{"compound": "tetragonal MgRh₂Si₂", "space_group": "I4/mmm, #139", "method": "DFT-r2SCAN", "cell volume per atom [A^3/atom]": 15.6}
{"compound": "Y2WO6", "space_group": "C2/c", "method": "r2SCAN+rVV10", "cell volume per atom [A^3/atom]": 12.5, "experiment": "Y2WO6 (P212121): volume = 12.98 Å³/atom (diffraction)"}
{"compound": "rhombohedral Na₅Ge(PO₄)₃", "space_group": "R32, #155", "method": "r2SCAN, of the electrons alone, at long wavelengths", "refraction index": 1.580, "n_max − n_min": 0.009}
{"compound": "cubic lead(II) iodide", "space_group": "Fd-3m, #227", "method": "r2SCAN+rVV10", "mass density [g/cm³]": 5.94, "formation energy with respect to competing phases [meV atom⁻¹]": -729, "atomisation energy per atom [eV/atom]": 2.73, "experiment": "PbI2 (2H, P-3m1): density = 6.16 g/cm³; PbI2 (P-3m1): cohesive energy = 2.02 eV per atom (heats of formation)"}